DFT results

formula; space group; case; method; remark; result; experiment
caesium tin iodide; Cmcm, #63; -; hybrid DFT (HSE06); -; calculated band gap 2.1 eV; -
ZnCd2S3; Cmc21, #36; -; hybrid DFT (HSE06); -; calculated least direct gap 2.54 eV; -
MoBa2O5; Pnma, #62; -; DFT (r2SCAN); -; volume 15 Å³/atom; -
YScP2O8; I-4m2, #119; -; DD-r2SCANH with spin-orbit coupling; -; excess of the least direct gap over the band gap by DD-r2SCANH 0.20 eV; -
2H-PbI2; P-3m1; start: r²SCAN; G₀W₀@r2SCAN; -; "least direct gap by G0W0 from r2SCAN 3.46 eV; excess of the least direct gap over the band gap by G0W0 from r2SCAN 0.00 eV"; band gap 2.32 eV (hexagonal, 298 K)
Si: the Si(001) surface with 4 Cl added and 2 Si removed, structure d32b6b; -; -; our DFT code (PBEsol); -; energy from the start -0.40 eV; -
IrLaP(1 1 0); I41md, #109; -; DFT (PBE); -; surface energy 1.0 J/m2; -
Bi6RhNi; Pmc21, #26; -; DFT (r2SCAN); -; volume 28 Å³/atom; -
LaZr2W3Os3; P-3m1; -; DFT (r2SCAN); -; volume 18 Å³/atom; -
AlB2-type Al2Th(10-11); -; -; r2SCAN+rVV10; -; surface energy 1.5 J/m2; -
TlCaI3; Cmcm; -; r2SCAN+rVV10; -; formation energy -1.1 eV/atom; -
AlInP2 with a thickness of 0.68 µm and a doping concentration of 1 × 10¹⁵ cm⁻³; -; -; VASP (mBJ); an upper limit; log10 of the tunnelling current at breakdown -20 A/cm²; -
NiRuAl2; Fm-3m; -; DFT (r2SCAN); -; "density 7.11 g/cm³; energy above competing phases 45 meV/atom; cohesive energy 5.27 eV/atom; states at Fermi level 0.40 per eV per atom"; -
GaAs incorporating 20% GaP and 10^19.3 zinc atoms per cm³, grown at 1000 °C with anion share 0.57 under a hydrogen pressure of 10^−1 bar and subsequently heat-treated at 550 °C; -; -; VASP (PBEsol with hybrid band edges); -; supersaturation -0.458 eV; -
SnPd2Y; Fm-3m, #225; -; r2SCAN+rVV10; -; formation energy -0.9 eV/atom; -
CuI with Na impurities at 10^17 cm⁻³, grown at 350 °C under conditions corresponding to 0.77 on a scale from anion-poor (0) to anion-rich (1); -; -; VASP (PBEsol with hybrid band edges); -; "log10 of the holes per cm³ 19.17; acceptor level 0.150 eV; log10 of the solubility per cm³ 17.27; supersaturation -0.0339 eV"; -
Ce4H7N7; P1, #1; -; DFT (PBEsol); -; formation energy -0.9 eV/atom; -
AlReSi; I41/amd, #141; -; DFT (r2SCAN); -; volume 13 Å³/atom; -
LiSe; Fm-3m, #225; -; DFT (PBE); -; formation energy -0.6 eV/atom; -
MgCd4Cl10; R-3m; -; DFT (r2SCAN); -; electronic permittivity by r2SCAN 3.17; -
Ca3BaSb2; P4/nmm, #129; -; DFT (PBE); -; "density 3.96 g/cm³; energy above competing phases 7 meV/atom; cohesive energy 3.09 eV/atom; states at Fermi level 0.14 per eV per atom"; -
fcc yttrium(II) hydride; -; -; DFT (r2SCAN); -; volume 12 Å³/atom; volume 12.02 Å³/atom (diffraction)
Pt2CsGe2; Fmmm, #69; -; DFT (PBE); -; energy above competing phases -68 meV/atom; -
SnS with Na impurities at 10^19.63 cm⁻³, grown at 700 °C under conditions corresponding to 1 on a scale from anion-poor (0) to anion-rich (1); -; -; VASP (PBEsol with hybrid band edges); -; "log10 of the holes per cm³ 19.95; log10 of the compensating charge per cm³ 14.97; log10 of the solubility per cm³ 20.55; supersaturation -0.362 eV"; -